DFT results

Task: estimate the vdW-DF3-opt2 result for Bi2AsPSe8 (space group P1).
Answer: formation energy -0.08 eV/atom

Q: What does optB88-vdW give for ordered Sr0.5Ca0.5As (space group P-6m2)?
A: The highest zone-centre vibration of the computed cell is 217.3 cm⁻¹.

Task: estimate the DFT-PBEsol result for Li2GeMoN4 (space group I-4).
Answer: volume 11.8 Å³/atom

Task: estimate the r2SCAN-L result for Mo2Co3Cu (space group P-6m2).
Answer: net magnetic moment 0.51 μB/atom

Q: What does DFT-PBEsol give for ZnIn6SnN8 (space group P-42m)?
A: The volume is 15.0 Å³/atom.

Q: What does DFT-r2SCAN give for LaAuAl (space group Imm2)?
A: The phonon-limited resistivity at 300 K is 44.9 μΩ cm.

Q: What does DFT-PBEsol give for Ba2AlSi (space group Amm2)?
A: The volume is 32.9 Å³/atom.

Task: estimate the PET-OMat-S (machine-learned potential) result for cuprous chromite (space group Cmcm) (-3% [100] uniaxial strain) (remark: doubtful).
Answer: energy relative to the unstrained cell 6.371 meV/atom and uniaxial stress, positive in tension -5.836 GPa

Task: estimate the DFT-PBEsol result for RbAg2RhF6 (space group R-3) (-0.8% biaxial strain in the (11-20) plane).
Answer: static dielectric constant 6.8

Q: What does DFT-PBEsol give for K2NaP (space group F-43m)?
A: The volume is 26.5 Å³/atom.

Q: What does DFT-r2SCAN give for Ba4H4ICl3 (space group I4mm)?
A: The lowest optical phonon at the zone centre (negative if imaginary) is 63.27 cm⁻¹, the mean electronic relative permittivity is 3.559, the long-wavelength refractive index (mean over directions) is 1.886 and the birefringence (extraordinary less ordinary index) is -0.018.

Q: What does r2SCAN+D3(BJ) give for Pt3SSe3Te2 (space group P3m1)?
A: The lowest optical phonon at the zone centre (negative if imaginary) is 21.67 cm⁻¹.

Q: What does PET-OMat-S (machine-learned potential) give for Ni6Cu2C (space group Fm-3m)?
A: The lowest optical phonon at the zone centre (negative if imaginary) is 102.8 cm⁻¹.

Q: What does PET-OMat-S (machine-learned potential) give for ordered Rb2S0.5Se0.5 (space group P4/mmm)?
A: The formation energy is -1.03 eV/atom.

Task: estimate the PBEsol+DMFT result for ordered Nb0.25Ta0.75 (space group Immm) (at 8 gigapascals).
Answer: largest lasting moment of a d shell in the paramagnet 0.109 μB, largest instantaneous moment of a d shell 1.721 μB and mass enhancement of the quasiparticles 1.027

Task: estimate the HSE12s result for Nb10CoIr (space group C2/m) (remark: doubtful: the cell and its end members may not have kept one structure).
Answer: energy of mixing from Nb5Ir and Nb5Co in the Cmmm structure -6.408 meV/atom

Q: What does MACE-MPA-0 (machine-learned potential) give for ordered Ca0.75Sr0.25O (space group Cmmm)?
A: The volume is 15.0 Å³/atom.

Task: estimate the PET-OMAD-S (machine-learned potential) result for Ti2S (space group P63/mmc).
Answer: volume 15.5 Å³/atom
In experiments on Ti2S (Pnnm), the volume is 14.72 Å³/atom (diffraction).

Q: What does r2SCAN+D3(BJ) give for BeSe (space group P4/nmm) (remark: without LO-TO splitting)?
A: The highest zone-center phonon frequency is 619 cm-1.
Experiment gives BeSe (F-43m) a highest zone-centre phonon of 501 cm⁻¹ (film, Raman scattering).

Q: What does DFT-PBEsol give for Ba2ZrTiN4 (space group P4mm) (+2.4% biaxial strain in the (001) plane)?
A: The energy relative to the unstrained cell is 12.46 meV/atom and the mean in-plane stress, positive in tension is 5.051 GPa.

Task: estimate the MACE-MPA-0 (machine-learned potential) result for Ni2Ru3 (space group R-3m).
Answer: formation energy 0.16 eV/atom

Task: estimate the vdW-DF3-opt1 result for Ga5AlAs6 (space group C222) (remark: doubtful: it includes the strain energy of another functional's geometry).
Answer: formation energy -0.34 eV/atom

Q: What does DFT-PBEsol give for BaZnTe2O7 (space group Ama2)?
A: The static dielectric constant is 16.2.

Task: estimate the DFT-PBEsol result for Li2ZnGeTe4 (space group I-4).
Answer: bulk modulus 29 GPa

Task: estimate the DFT-r2SCAN result for Y2ZrP3 (space group I4/mmm) (+0.5% biaxial strain in the (001) plane).
Answer: strain normal to the (001) plane -0.127 %

Task: estimate the DFT-HSE06 result for HgSc4As4S (space group R3m).
Answer: theoretical smallest direct gap 2.308 eV and hole mass (harmonic mean over directions) 2.432 m_e

Q: What does TASK give for ordered AlAs0.5Sb0.5 (space group Pmn21)?
A: The hole mass (harmonic mean over directions) is 0.337 m_e.

Q: What does AM05 give for lithium perrhenate (space group I-4) (remark: doubtful: it includes the strain energy of another functional's geometry)?
A: The formation energy is -1.85 eV/atom.
As measured, LiReO4 (phase not stated) has a formation enthalpy of -1.831 eV/atom (298 K).

Task: estimate the DFT-r2SCAN result for Ca2Rh3P (space group R-3m).
Answer: formation energy -0.79 eV/atom

Task: estimate the optB86b-vdW result for Nb5Ni (space group Cmmm).
Answer: density of states within about 0.2 eV of the Fermi level 1.013 states/eV per atom

Task: estimate the PET-OMat-S+D3(BJ) (machine-learned potential) result for NaTaSe2 (space group P-6m2).
Answer: volume 19.7 Å³/atom

Q: What does TM give for Sc3Sb2Se (space group P-3m1) (using the Y3Sb2Se cell parameters)?
A: The density of states within about 0.2 eV of the Fermi level is 0.459 states/eV per atom.